{"formula": "Ag2CuRh", "sg": "No. 123", "xc": "WC", "density of states within about 0.2 eV of the Fermi level [states/eV per atom]": 0.838, "mean Fermi velocity [10⁵ m/s]": 3.814, "spin polarisation near the Fermi level [%]": -26.93, "largest spin moment on one atom [μB]": 0.377}
{"formula": "CuPt-ordered AlGaAs2", "xc": "r2SCAN meta-GGA", "mean electron effective mass [m_e]": 0.09}
{"formula": "ZnBeS2", "sg": "No. 156", "xc": "DFT (PBEsol)", "theoretical band gap [eV]": 2.9}
{"formula": "Mg2SrSi2", "sg": "No. 164", "xc": "PET-OMAD-S (machine-learned potential)", "remark": "without LO-TO splitting", "highest zone-center phonon frequency [cm-1]": 268}
{"formula": "NbTaC2", "sg": "No. 187", "xc": "r2SCAN meta-GGA", "density of states within about 0.2 eV of the Fermi level [states/eV per atom]": 0.790, "mean Fermi velocity [10⁵ m/s]": 3.421, "shear modulus (Hill average) [GPa]": 117.1, "Young's modulus (Hill average) [GPa]": 309.8, "elastic constant C11 [GPa]": 501.9, "elastic constant C12 [GPa]": 178.6}
{"formula": "hexagonal magnesium diboride", "case": "pressurized to 20 GPa", "xc": "r2SCAN meta-GGA", "density of states within about 0.2 eV of the Fermi level [states/eV per atom]": 0.206, "mean Fermi velocity [10⁵ m/s]": 9.069, "Drude plasma energy (mean over directions) [eV]": 7.570, "Drude plasma energy (in the basal plane) [eV]": 7.621, "Drude plasma energy (along c) [eV]": 7.466, "resistivity times mean free path, ρλ (mean over directions) [10⁻¹⁶ Ω m²]": 8.460, "lab value": "MgB2 (P6/mmm): plasma energy = 6.3 eV (roughly, along c, from the spectral weight below 1.7 eV, at room temperature, by ellipsometry and reflectivity, on a single crystal); MgB2 (P6/mmm) at ambient pressure: plasma energy = 6.3 eV (in the basal plane, 295 K, ellipsometry and reflectivity)"}
{"formula": "BN", "sg": "P-6m2", "case": "started as WC type", "xc": "GFN1-xTB (tight binding)", "volume [Å³/atom]": 6, "lab value": "BN (F-43m): volume = 5.91 Å³/atom (diffraction)"}
{"formula": "Hf2ZrTiN4", "sg": "I-4m2", "xc": "r2SCAN meta-GGA", "density of states within about 0.2 eV of the Fermi level [states/eV per atom]": 0.347, "shear modulus (Hill average) [GPa]": 171.0, "Young's modulus (Hill average) [GPa]": 424.6, "elastic constant C11 [GPa]": 583.8, "elastic constant C12 [GPa]": 122.2, "elastic constant C13 [GPa]": 119.7}
{"formula": "magnesium germanium nitride", "sg": "No. 156", "case": "+3% isotropic strain within the (0001) plane", "xc": "DFT (PBEsol)", "volume [Å³/atom]": 13}
{"formula": "NaCl-type potassium hydride", "xc": "DFT-LDA", "Poisson's ratio (Hill average)": 0.210, "longitudinal speed of sound in a polycrystal [km/s]": 4.590, "transverse speed of sound in a polycrystal [km/s]": 2.781, "elastic Debye temperature [K]": 334.9}
{"formula": "LiISe3", "sg": "P63", "xc": "PBEsol+D3", "remark": "without LO-TO splitting", "highest zone-center phonon frequency [cm-1]": 523}
{"formula": "Ru2AlTi", "sg": "No. 123", "xc": "DFT (PBE)", "density of states within about 0.2 eV of the Fermi level [states/eV per atom]": 0.643, "mean Fermi velocity [10⁵ m/s]": 3.776}
{"formula": "β′-ZnAu", "case": "+1.6% (001) biaxial strain, out-of-plane dimension fixed", "xc": "DFT (PBEsol)", "resistivity times mean free path, ρλ (in the basal plane) [10⁻¹⁶ Ω m²]": 8.289, "resistivity times mean free path, ρλ (along c) [10⁻¹⁶ Ω m²]": 8.210, "energy relative to the unstrained cell [meV/atom]": 6.264, "mean in-plane stress, positive in tension [GPa]": 4.138}
{"formula": "Ir2AgNi", "sg": "No. 123", "xc": "r2SCAN meta-GGA", "density of states within about 0.2 eV of the Fermi level [states/eV per atom]": 1.351, "shear modulus (Hill average) [GPa]": 87.92, "Young's modulus (Hill average) [GPa]": 235.8, "elastic constant C11 [GPa]": 363.0, "elastic constant C12 [GPa]": 214.2, "elastic constant C13 [GPa]": 200.2}
{"formula": "PbCd3", "sg": "No. 221", "xc": "DFT-LDA", "remark": "doubtful: it includes the strain energy of another functional's geometry", "energy of mixing from Pb and Cd in the Fm-3m structure [meV/atom]": 50.10}
{"formula": "C15 Pt2Ca", "sg": "No. 227", "xc": "r2SCAN meta-GGA", "phonon-limited resistivity at 300 K [μΩ cm]": 26}
{"formula": "calcite-type scandium borate", "case": "pressurized to 4.5 GPa", "xc": "PET-MAD-S 1.6 (machine-learned potential)", "volume [Å³/atom]": 10, "lab value": "ScBO3 (R-3c) at ambient pressure: volume = 9.93 Å³/atom (diffraction)"}
{"formula": "Al2InPAs2", "sg": "No. 156", "case": "-1.5% strain applied along the [1-100] axis", "xc": "HSE06@PBE", "theoretical band gap [eV]": 1.4}
{"formula": "NaInO2", "sg": "R-3m", "case": "-2.25% uniaxial strain along [0001]", "xc": "PBE+D4", "mean electron effective mass [m_e]": 0.27}
{"formula": "gallium phosphide", "xc": "DFT (PBEsol)", "hole mass (harmonic mean over directions) [m_e]": 0.205, "shear modulus (Hill average) [GPa]": 52.70, "Young's modulus (Hill average) [GPa]": 130.9, "elastic constant C11 [GPa]": 134.1, "elastic constant C12 [GPa]": 59.87, "lab value": "hole mass = 0.5 m_e (mean value), shear modulus = 56.5 GPa, Young's modulus = 140 GPa, C11 = 140.5 GPa (zinc blende, 300 K), C12 = 62.03 GPa (zinc blende, 300 K)"}
{"formula": "CaF2-type nickel disilicide", "xc": "r2SCAN meta-GGA", "phonon-limited resistivity at 300 K [μΩ cm]": 12, "lab value": "resistivity = 50 μΩ cm (approximate)"}
{"formula": "GaAlN2", "sg": "P4/mmm", "case": "at 10 GPa", "xc": "GW (G0W0@PBEsol)", "theoretical band gap [eV]": 2.7}
{"formula": "rock-salt CaO", "sg": "Fm-3m", "xc": "HSE06 hybrid DFT", "theoretical smallest direct gap [eV]": 5.663, "lab value": "smallest direct gap = 6.88 eV (NaCl structure, 2 K, at X)"}
{"formula": "Nb3Sb", "sg": "Pm-3n", "xc": "PET-OMAD-S (machine-learned potential)", "bulk modulus [GPa]": 166}